formula; space group; method; cell volume per atom [Å^3/atom]; experiment
15R-zinc sulphide; -; r2SCANh; 20; volume = 19.85 Å³/atom (15-layer polytype, diffraction)
Rb2As3; Fmmm; r2SCAN+rVV10; 35; -
PdRe2O8; C2221; rev-vdW-DF2; 16; -
Li2CdGa2O5; C222; HSE06; 12; -